{"formula": "Ga2In3P3As2", "sg": "No. 160", "case": "under 2 GPa pressure", "xc": "PBEsol", "volume change [%]": -2.778}
{"formula": "Zr2CSn MAX phase", "xc": "PBE", "remark": "without LO-TO splitting", "highest Γ-point phonon frequency [cm-1]": 548}
{"formula": "CsCl-type cobalt monosilicide", "xc": "PBEsol", "remark": "without LO-TO splitting", "highest Γ-point phonon frequency [cm-1]": 283, "experimental value": "CoSi (P213): highest zone-centre phonon 420 cm⁻¹ (single crystal, infrared reflectivity)"}
{"formula": "Ni6WTa", "sg": "No. 187", "xc": "EAM (force field)", "single-crystal elastic constant C11 [GPa]": 198.5, "single-crystal elastic constant C12 [GPa]": 337.2, "single-crystal elastic constant C13 [GPa]": 117.3, "single-crystal elastic constant C33 [GPa]": 341.4, "single-crystal elastic constant C44 [GPa]": 40.01}
{"formula": "ordered PdGe0.5Si0.5", "sg": "No. 26", "case": "shear strain of +5.4% between the [001] and [100] directions", "xc": "PET-MAD-S 1.6 (machine-learned potential)", "energy relative to the unstrained structure [meV/atom]": 9.556, "shear component of the stress tensor [GPa]": 3.666}
{"formula": "barium monogermanide", "sg": "No. 63", "case": "+1% uniaxial deformation along [100]", "xc": "PET-MAD-S 1.6 (machine-learned potential)", "energy relative to the unstrained structure [meV/atom]": 0.717, "longitudinal stress in uniaxial tension (+) or compression (−) [GPa]": 0.710}
{"formula": "zinc blende beryllium selenide", "sg": "No. 216", "case": "-2.4% uniaxial deformation along [111]", "xc": "GW (G₀W₀@LDA)", "calculated direct gap E_g,dir [eV]": 5.444, "experimental value": "unstrained BeSe (zincblende, F-43m): smallest direct gap 5.5 eV (direct gap at zone centre)"}
{"formula": "Ti2SrB2O7", "sg": "No. 155", "case": "using the SrAl2B2O7 cell parameters", "xc": "PBEsol", "highest spin moment of any atom [Bohr magnetons]": 0.852}
{"formula": "ZnCoTe2", "sg": "No. 115", "case": "-1.5% (001) biaxial strain", "xc": "B3LYP", "highest spin moment of any atom [Bohr magnetons]": 2.225}
{"formula": "Pd2SrGe2", "sg": "No. 139", "xc": "PET-OMat-S (machine-learned potential)", "ΔH_f [eV/atom]": -0.71}
{"formula": "SnHfZn2N4", "sg": "No. 7", "case": "under 8 GPa pressure", "xc": "PBE", "remark": "doubtful", "hole eff. mass (directional harmonic avg.) [m0]": 0.516}
{"formula": "Cu2SnS3", "sg": "Cc", "case": "-2.4% biaxial strain in the (001) plane", "xc": "r²SCAN", "average volume per atom [Å³/atom]": 19.4, "experimental value": "unstrained Cu2SnS3 (Cc): volume 20.06 Å³/atom (293 K, diffraction)"}
{"formula": "Nb2TiCN2", "sg": "No. 156", "xc": "PBEsol", "average volume per atom [Å³/atom]": 10.3}
{"formula": "Al3GaZn6O12", "sg": "No. 8", "case": "+2% (001) biaxial strain", "xc": "PBEsol", "m_e* [m0]": 0.24}
{"formula": "HfVS2Se2", "case": "2D form, ε = +2% along the shortest lattice translation, zero transverse strain", "xc": "PBEsol", "magnetization M [μB per atom]": 0.18}
{"formula": "SnHfSr2O6", "sg": "No. 83", "xc": "PBE", "hole eff. mass (directional harmonic avg.) [m0]": 1.152, "Voigt–Reuss–Hill shear modulus [GPa]": 91.05, "Young's modulus (Voigt–Reuss–Hill average) [GPa]": 226.7, "single-crystal elastic constant C11 [GPa]": 244.5, "single-crystal elastic constant C12 [GPa]": 88.03}
{"formula": "Al3NiRu4Ti2", "sg": "No. 99", "xc": "PET-OMat-S (machine-learned potential)", "min. optical phonon freq. at Γ (imag. as negative) [cm-1]": 69.93}
{"formula": "ordered Cd0.25Zn0.75S", "sg": "No. 38", "xc": "MACE-MPA-0 (machine-learned potential)", "average volume per atom [Å³/atom]": 21.6}
{"formula": "AlGa5P6", "sg": "No. 21", "case": "-1.2% (001) biaxial strain", "xc": "HSE06@PBE", "calculated direct gap E_g,dir [eV]": 2.329}
{"formula": "body-centered cubic molybdenum", "xc": "r²SCAN", "average volume per atom [Å³/atom]": 15.6, "experimental value": "volume 15.57 Å³/atom (diffraction)"}
{"formula": "KCrSnO4", "sg": "Cc", "xc": "PBE+U", "lattice parameter a [Å]": 5.938, "b lattice parameter [Å]": 9.367, "lattice parameter c [Å]": 9.240, "∠(a, c) of the conventional cell [degrees]": 92.90}
{"formula": "In2ZnF4", "sg": "I4/mmm", "xc": "r²SCAN", "hole eff. mass (directional harmonic avg.) [m0]": 1.239}
{"formula": "KLaZr2O6", "sg": "P4/mmm", "xc": "vdW-DF", "remark": "doubtful", "hole eff. mass (directional harmonic avg.) [m0]": 1.666}
{"formula": "niobium", "sg": "No. 225", "xc": "GFN1-xTB (tight binding)", "average volume per atom [Å³/atom]": 19.1, "experimental value": "Nb (Im-3m): volume 18.56 Å³/atom (diffraction)"}